First-principles data

Compound & Space group & Case & observed & Theory & Remark & Highest-frequency Γ mode without LO–TO splitting [cm-1] \\
\hline
CsCl-type TaMo & - & +1.5% equibiaxial strain in (111) & - & EAM (force field) & without LO-TO splitting & 183 \\
GeC & P3m1 & -1.5% equibiaxial strain in (0001) & - & PBEsol & without LO-TO splitting & 782 \\
trigonal Te & P3121 & -0.75% uniaxial strain along [11-20] & unstrained Te (trigonal, P3121): highest zone-centre phonon = 140 cm⁻¹ (300 K, Raman scattering) & PBE+D3(BJ) & without LO-TO splitting & 125 \\
GaAl$_3$N$_4$ & P-43m & -2% equibiaxial strain in (001) & - & PBE & without LO-TO splitting & 715 \\
In$_2$GaSb$_2$As & Imm2 & - & - & PBEsol & without LO-TO splitting & 217 \\
FeVO$_4$ & Cmmm & - & - & PET-OMat-S (machine-learned potential) & without LO-TO splitting & 726 \\
AlGaB$_2$As$_4$ & P-42m & in the unit cell of AlGaB$_2$P$_4$ & - & MACE-MPA-0 (machine-learned potential) & without LO-TO splitting & 558 \\
Ga$_2$TeSe & - & freestanding sheet & - & r2SCAN & without LO-TO splitting & 299 \\